Computed values

With GW (G0W0 from PBE), we obtain for WCl6 (tungsten hexachloride) [Im-3m] (ε_biax = +1% in the (001) plane) a computed minimum direct energy gap of 4.125 eV.

With DFT (PBEsol), we obtain for LaYCuS4 [I4mm] (at 20 GPa) a cell volume per atom of 16.8 A^3/atom.

Calculations on PtAgSn2 [P-3m1] with DFT (PBE) yield a cell volume per atom of 22.5 A^3/atom.

Calculations on Ag5CdSn2 [Pmm2] with vdW-DF-cx yield a cell volume per atom of 19.0 A^3/atom.

With DFT (PBEsol), we obtain for CoNiCu [I4mm] an electronic density of states near the Fermi level (within about 0.2 eV) of 0.884 states/eV per atom, a Fermi velocity averaged over the Fermi surface of 3.177 10⁵ m/s, a spin polarization P close to the Fermi level of -64.63 %, a modulus of rigidity (Hill average) of 92.88 GPa, a polycrystalline Young's modulus (Hill) of 242.0 GPa and an elastic tensor component C11 of 365.2 GPa.

Calculations on Ge5Si2C [P3m1] (ε_biax = +1% in the (0001) plane) with PET-OMat-S (machine-learned potential) yield a cell volume per atom of 20.2 A^3/atom.

With WC, we obtain for GaAl2AsSb2 [Cm] (remark: doubtful: it includes the strain energy of another functional's geometry) a ΔEf of -0.21 eV/atom.

With DFT (PBEsol), we obtain for wurtzite MgO [P63mc] (remark: without LO-TO splitting) a maximum zone-center phonon frequency (no LO-TO splitting) of 521 cm⁻¹. Experiment gives MgO (rocksalt, Fm-3m) a highest zone-centre phonon of 396 cm⁻¹ (single crystal, 300 K, infrared spectroscopic ellipsometry).

With revPBE, we obtain for NbW2 [I4/mmm] a cell volume per atom of 16.8 A^3/atom.

Calculations on Mg2PCl [P-6m2] with DFT (PBEsol) yield a ΔEf of -0.95 eV/atom.

With Stillinger-Weber (force field), we obtain for Cd2HgTe3 [I-4m2] an elastic tensor component C44 of 21.31 GPa, a Poisson's ratio from the Hill-averaged bulk and shear moduli of 0.315, a polycrystalline longitudinal sound velocity of 3.174 km/s, a transverse elastic wave velocity in the polycrystal of 1.650 km/s and an elastic Debye temperature θD of 169.9 K.

With PW91, we obtain for high-temperature clinoenstatite (MgSiO3) [C2/c] a computed VBM–CBM gap of 4.63 eV. Experimentally, MgSiO3 (enstatite, Pbca) has a band gap of 8.8 eV (300 K, normal-incidence specular reflectance).

With DFT (PBEsol), we obtain for ordered Sn0.5Si0.5O2 [P21] an average electron effective mass of 0.53 mₑ.

Calculations on ZnSiN2 (zinc silicon nitride) [R3m] with DFT-LDA (remark: doubtful) yield a direction-averaged optical dielectric constant of 5.745.

Calculations on zinc-blende aluminum phosphide (ε_biax = -1.2% in the (110) plane) with PBEsol0 yield a computed VBM–CBM gap of 2.75 eV. As measured, unstrained AlP (F-43m) has a band gap of 2.45 eV (300 K, indirect absorption edge).

Calculations on WMoN2 [Pmm2] (+1% uniaxial strain along [100]) with DFT (PBEsol) yield a cell volume per atom of 10.0 A^3/atom.

Calculations on a sheet of HfZr2S6 (+1.5% uniaxial strain in its plane, at right angles to a shortest lattice vector) with DFT (PBE) yield an electron affinity (EA) of 5.30 eV.

Calculations on Ba2Sn2Se3Te3 [P-6m2] with MACE-MPA-0 (machine-learned potential) yield a lowest ω_opt(Γ) (< 0 if imaginary) of -46.20 cm⁻¹.

With DFT (PBEsol), we obtain for ordered LiTa0.5Nb0.5O3 [R-3] a harmonic average of the effective mass of holes over crystal directions of 1.706 mₑ.

Calculations on Al2B2N3P [P3m1] with DFT-LDA yield an electronic density of states near the Fermi level (within about 0.2 eV) of 0.213 states/eV per atom.

With DFT-LDA, we obtain for ordered Sn0.5Ge2.5N4 [Pm] (remark: doubtful) a harmonic average of the effective mass of holes over crystal directions of 5.138 mₑ.

With r2SCAN meta-GGA, we obtain for CsPbIBr2 (cesium lead iodide dibromide) [P4/mmm] a lattice parameter a of 5.942 Å, a lattice parameter c of 6.350 Å, a density of 4.642 g/cm3 and a mean NN distance of 3.258 Å.

Calculations on HfGe2Si3N8 [C2] with DFT (PBEsol) yield a static dielectric constant of 13.0.

With DFT (PBEsol), we obtain for AgRu [P-6m2] an electronic density of states near the Fermi level (within about 0.2 eV) of 1.408 states/eV per atom, a Fermi velocity averaged over the Fermi surface of 3.421 10⁵ m/s, a spin polarization P close to the Fermi level of 0.00 % and a largest atomic spin magnetic moment of 0.159 μB.

With DFT (PBE), we obtain for GaAlP2 [R3m] a harmonic average of the effective mass of holes over crystal directions of 0.296 mₑ.

With r2SCAN meta-GGA, we obtain for body-centered cubic niobium (at a pressure of 15 GPa) a cell volume per atom of 16.7 A^3/atom. As measured, Nb (Im-3m) at ambient pressure has a volume of 18.07 Å³/atom (diffraction).

Calculations on Cu [Fm-3m] with PW91 yield an elastic tensor component C44 of 74.73 GPa. When Cu (Fm-3m) is measured, the C44 is 75.46 GPa (fcc, 300 K, resonant ultrasound spectroscopy).

With DFT (PBEsol), we obtain for InAl3N4 [P3m1] (at 6 GPa) an average electron effective mass of 0.28 mₑ.

Calculations on Sn2ScTaO6 [P4/mmm] with DFT (PBEsol) yield an average electron effective mass of 0.24 mₑ.

With PBE+D3(BJ), we obtain for Ti2Cl3I3 [Amm2] (+1% uniaxial strain along [100], other dimensions held) a net spin moment of 0.04 Bohr magnetons per atom.

With PBE0, we obtain for Li8TiO6 [R-3] a computed minimum direct energy gap of 5.888 eV.

With DFT (PBEsol), we obtain for chalcopyrite zinc germanium arsenide [I-42d] (ε_biax = -1% in the (110) plane) a lattice parameter a of 5.652 Å, a lattice parameter c of 11.08 Å, a density of 5.402 g/cm3, a mean NN distance of 2.424 Å, a minimum first-shell coordination distance d_min of As of 2.422 Å and a maximum first-shell As–neighbour separation r_max of 2.440 Å. In experiments on unstrained ZnGeAs2 (chalcopyrite, I-42d), a = 5.67 Å (X-ray diffraction) and the density is 5.327 g/cm³ (X-ray).